First-principles data

Task: estimate the PBE result for PbAl2HfO6 [I-42m].
Answer: hole mass (harmonic mean over directions) 0.756 m_e

Task: estimate the PBE result for Mg₄TiN₄ [P4̄3m].
Answer: elastic constant C44 72.86 GPa, Poisson's ratio (Hill average) 0.245, longitudinal speed of sound in a polycrystal 8.864 km/s, transverse speed of sound in a polycrystal 5.151 km/s and elastic Debye temperature 730.6 K

Task: estimate the PBE+D3 result for BaSb2 [P6/mmm] (remark: without LO-TO splitting).
Answer: highest zone-center phonon frequency 95 cm⁻¹

Q: What does RPBE give for PtCo₇Ge₇Si [Cm] (ε_biax = -1% in the (010) plane) (remark: doubtful)?
A: The density of states within about 0.4 eV of the Fermi level is 0.573 states/eV per atom.

Q: What does PET-OMat-S (machine-learned potential) give for CeLaFe2Si2 [P4mm]?
A: The formation energy is -0.59 eV per atom.

Q: What does r2SCAN give for ordered Sn₀.₂₅Si₀.₇₅ [R3m]?
A: The calculated smallest direct gap is 0.328 eV.

Task: estimate the LAK result for W2Al2BC [Amm2].
Answer: density of states within about 0.2 eV of the Fermi level 0.312 states/eV per atom

Q: What does r2SCAN give for Ta₂Nb₃MoC₆ [P3m1] (ε_biax = -2% in the (112̄0) plane)?
A: The density of states within about 0.4 eV of the Fermi level is 0.345 states/eV per atom.

Q: What does B3PW91 give for Al₂NP [P6̄m2]?
A: The calculated band gap is 1.54 eV.

Q: What does PET-MAD-S 1.6 (machine-learned potential) give for Li₅Sn₇ [I4mm]?
A: The lowest optical phonon at the zone centre (negative if imaginary) is -36.09 cm⁻¹.

Task: estimate the r2SCAN result for ZnCdSb2O7 [Imma].
Answer: formation energy -1.52 eV per atom

Task: estimate the PBE result for InGa₂AlO₆ [R3].
Answer: elastic Debye temperature 572.2 K

Task: estimate the PBEsol result for IrTiSi₄ [R3̄m] (external pressure of 2 GPa).
Answer: density of states within about 0.2 eV of the Fermi level 0.362 states/eV per atom

Task: estimate the MACE-MPA-0 (machine-learned potential) result for B1 ScN.
Answer: bulk modulus 192 GPa
As measured, ScN (Fm-3m) has a bulk modulus of 221 GPa (powder, synchrotron XRD in a diamond anvil cell to 53.9 GPa).

Q: What does LDA give for InBi [Pmmn] (ε_biax = -3% in the (001) plane) (remark: doubtful)?
A: The mean Fermi velocity is 9.217 10⁵ m/s.

Q: What does PBE+D3(BJ) give for InS [P6₃/mmc]?
A: The elastic constant C33 is 37.33 GPa, the elastic constant C44 is 9.90 GPa and the Poisson's ratio (Hill average) is 0.270.

Task: estimate the PET-OMAD-S (machine-learned potential) result for Al₃GaP₂As₂ [Fmm2].
Answer: volume 21.6 Å³ per atom

Q: What does PBE give for HgMgSeTe [R3m]?
A: The volume is 32.5 Å³ per atom.

Q: What does PBE+D3(BJ) give for wurtzite MgTe?
A: The mean electronic relative permittivity is 5.540, the long-wavelength refractive index (mean over directions) is 2.354 and the birefringence (extraordinary less ordinary index) is 0.025.

Q: What does PBE give for CuCo [P6̄m2]?
A: The volume is 11.5 Å³ per atom.

Task: estimate the PBEsol result for TlBi [Pm3̄m] (external pressure of 1.5 GPa).
Answer: density of states within about 0.2 eV of the Fermi level 0.544 states/eV per atom and mean Fermi velocity 11.77 10⁵ m/s

Q: What does HSE06@PBE give for Li₅BiO [F4̄3m]?
A: The calculated smallest direct gap is 0.724 eV.

Q: What does r2SCAN+rVV10 give for CoFe [R3̄m] (remark: doubtful: it includes the strain energy of another functional's geometry)?
A: The formation energy is 0.01 eV per atom.

Task: estimate the PET-OMat-S (machine-learned potential) result for hcp Ir [P6₃/mmc].
Answer: volume 14.6 Å³ per atom
In experiments on Ir (Fm-3m), the volume is 14.15 Å³/atom (diffraction).